Computed values

According to r2SCAN+rVV10, Tl2CdSnSe4 (space group Cmcm) has a density of 7.13 g/cm³, an energy above competing phases of -18 meV/atom and a cohesive energy of 3.10 eV/atom. As measured, Tl2CdSnSe4 (α, tetragonal, I-42m) has a density of 7.144 g/cm³ (from X-ray lattice parameters).
According to HSE06 hybrid DFT, HgIBr (space group No. 33) has a calculated least direct gap of 2.62 eV. Measurements on HgIBr (alloy, Cmc21) find a band gap of 2.7 eV (approximate absorption edge from UV-vis diffuse reflectance).
According to r2SCAN meta-GGA, UPuO4 (space group No. 123) has a magnetic moment of 1.00 μB per atom.
According to DFT (PBE), NaCdVO4 (space group Cmcm) has a formation energy of -1.99 eV per atom.
According to r2SCAN meta-GGA, ScBN2 (space group No. 166) has a volume of 11.7 Å³ per atom.
At the r2SCAN meta-GGA level, YCd2 (space group Cmmm) shows a magnetic moment of 0.00 μB per atom.
At the r2SCAN meta-GGA level, Pd4HgZn2Sn (space group No. 123) shows a formation energy of -0.41 eV per atom.
According to r2SCAN meta-GGA, Sr2CoSbO6 (space group P-1) has a density of 6.22 g/cm³ and a cohesive energy of 5.00 eV/atom.
According to r2SCAN meta-GGA, FeRuSb (space group No. 216) has a volume of 18.1 Å³ per atom.
At the r2SCAN+U+rVV10 level, FeCl3 (space group No. 44) shows a volume of 26.3 Å³ per atom. In experiments on FeCl3 (R-3), the volume is 23.12 Å³/atom (diffraction).
At the r2SCAN+rVV10 level, NaZnP (space group No. 194) shows a formation energy of -0.54 eV per atom.
According to DFT (PBE), Se (space group No. 227) has a density of 5.13 g/cm³, an energy above competing phases of 178 meV/atom and a cohesive energy of 2.45 eV/atom. Measurements on Se (P3121) find a cohesive energy of 217 kJ/mol (0 K). Measurements on Se (metallic, P3121) find a density of 4.79 g/cm³ (298 K).